DFT results

crystal	space group	case	functional	remark	result	measured
antifluorite Ca2Si(111) surface	-	film 16.6 angstroms in thickness	DFT-PBEsol	-	ionization potential 2.85 eV	-
In5P2As3	R3m	(11-20) surface, 6.5 Å film	rev-vdW-DF2	-	theoretical band gap 0.58 eV	In5P2As3 (alloy, F-43m): band gap 0.79 eV (film, 77 K, photoluminescence)
TaSnS2Se2	Pm	sheet, number of layers: 2	r2SCAN+rVV10	doubtful	work function 5.37 eV	-
SnCSi6	R3m	-	DFT-PBEsol	-	lattice constant a 7.461 Å; lattice constant c 9.263 Å; density 3.338 g/cm³; mean distance to the nearest neighbour 2.157 Å; shortest distance between two atoms 2.000 Å	-
Fe3NiSb3As5	Pm	-	DFT-PBE	-	volume 17.5 Å³ per atom	-
InBP2(11-20) surface	R3m	film 5.5 angstroms in thickness	RPBE	-	electron affinity 3.98 eV	-
ilmenite-type ZnSnO3	R-3	In substituting for Sn, 1 in 8	DFT-PBE	-	lattice constant a 5.384 Å; lattice constant c 14.28 Å; mean distance from the doped site to its 6 nearest neighbours 2.204 Å; change in volume per atom 0.085 %	-
ullmannite-type PdSbS	P213	-	DFT-PBE	-	lattice constant a 6.267 Å; density 7.024 g/cm³; mean distance to the nearest neighbour 2.538 Å; shortest distance between two atoms 2.525 Å	a = 6.185 Å
NbTiGe2	Cmmm	(010) surface, 4.8 Å film	DFT-PBE	-	mean distance to the nearest neighbour 2.635 Å; distance between the film's outermost nuclei 2.384 Å; shortest distance between two atoms 2.621 Å	-
ordered Ge0.5Si0.5O2(010) surface	P21/c	film 6.5 angstroms in thickness	HSE06@PBE	-	theoretical band gap 4.84 eV	-
SiGe5C6	P31m	-	DFT-PBEsol	-	bulk modulus 192 GPa	-
AgReO4(001) surface	I41/a	film 8.7 angstroms in thickness	SevenNet-0+D3(BJ) (machine-learned potential)	-	surface energy 0.38 J/m²	-
TiMoN2	P-3m1	-	DFT-PBEsol	-	energy of formation -1.17 eV per atom	-
PbZnTe2	P63mc	sheet, 1 layer	DFT-HSE06	doubtful	ionization potential 5.91 eV	-
theta-Al2O3(100) surface	C2/m	film 5.7 angstroms in thickness	HSE06@PBE	-	ionization potential 8.37 eV	-
pyrite-type RhSe2	-	Sb on the Se site, 6.25% Sb doping	DFT-PBE	-	density of states within about 0.4 eV of the Fermi level 0.626 states/eV per atom	-
ordered Ge0.75Si0.25O2	C2	neutral O monovacancy (site 3 of 4), relative to the pure elements, supercell of 24 atoms	PBE+D3	doubtful: it includes the strain energy of another functional's geometry	defect formation energy 3.91 eV	-
AlSb	P1	neutral H at an interstitial site, supercell size: 30 atoms	DFT-PBE	-	density of states within about 0.4 eV of the Fermi level 0.421 states/eV per atom	-
dhcp K(10-10) surface	-	film 16.3 angstroms in thickness	DFT-r2SCAN	doubtful: it includes the strain energy of another functional's geometry	surface energy 0.12 J/m²	K (bcc, Im-3m): mean surface energy 0.149 J/m²
GaAlO3	R3m	-	HSE06+D3(BJ)	-	theoretical band gap 3.61 eV	GaAlO3 (alloy, R-3c): band gap 6.45 eV (film, XPS energy-loss onset)
ordered GaSe0.75S0.25	Cm	-	DFT (LDA)	-	volume 22.9 Å³ per atom	-
WSe2	-	neutral W-on-Se antisite in a sheet, supercell size: 36 atoms	DFT-HSE06	-	net spin moment of the cell 2 μB; largest spin moment on one atom 1.536 μB	-
A15 V3Si	Pm-3n	neutral vanadium-on-Si antisite, supercell size: 32 atoms	DFT-PBE	doubtful: the average over energy may be far from the value at the Fermi level itself, and can even change the other way	density of states within about 0.4 eV of the Fermi level 1.124 states/eV per atom	-
MoOs(11-20) surface	P-6m2	film 9.6 angstroms in thickness	DFT-PBEsol	-	work function 4.45 eV	-
TaNb3PN3	Pm	-	DFT-r2SCAN	-	mean distance from N to its 6 nearest neighbours 2.290 Å; mean distance from P to its 6 nearest neighbours 2.396 Å	-
NbWS4	Cm	-	PBE+D3(BJ)	-	energy of formation -1.07 eV per atom	-
β-NaS(11-20) surface	-	film 4.5 angstroms in thickness	DFT-PBEsol	-	mean distance to the nearest neighbour 2.422 Å; distance between the film's outermost nuclei 2.450 Å; shortest distance between two atoms 2.153 Å	-
ZrSSe	P3m1	sheet, number of layers: 5	r2SCAN+rVV10	doubtful	electron affinity 5.56 eV	-
TiPt2Se6	P-3m1	neutral Pt vacancy, 36-atom cell, from the pure elements	MACE-MPA-0 (machine-learned potential)	doubtful: it includes the strain energy of another functional's geometry	defect formation energy 2.41 eV	-
A-type Y2O3(11-20) surface	-	film 5.5 angstroms in thickness	DFT-PBEsol	-	electron affinity 1.71 eV	Y2O3 (Ia-3): electron affinity 1.84 eV
CrCl3	-	sheet	PW91	-	largest spin moment on one atom 3.006 μB	-
ordered MnS0.5Te0.5	R3m	-	DFT-PBEsol	-	density of states within about 0.2 eV of the Fermi level 0.501 states/eV per atom; mean Fermi velocity 1.713 10⁵ m/s; spin polarisation near the Fermi level -49.42 %; largest spin moment on one atom 4.680 μB	-